DFT results

Compound	Space group	Case	Theory	Remark	Result	experimental value
CsGaS₂-mC16	C2/c, monoclinic	uniaxial [010] strain of +1%	PET-OMat-S (machine-learned potential)	-	atomic volume 33 Å^3/atom	unstrained CsGaS2 (C2/c): volume = 30.83 Å³/atom (diffraction)
rhombohedral aluminum carbide	-	+3% (0001) biaxial strain	r²SCAN	-	calculated min. direct gap 2.265 eV	-
ZnFeNiO₄	Imma, orthorhombic	-	r²SCAN	-	DOS near E_F (about ±0.4 eV) 0.375 states/eV per atom; spin polarization around the Fermi energy -15.56 %; highest spin magnetic moment among all atomic sites 2.625 μ_B	-
AgCuCl₂	R3̄m, rhombohedral	-	PBEsol	doubtful: the gap is so narrow that the bands may be crossed or inverted	calculated band gap E_g 0.1 eV	-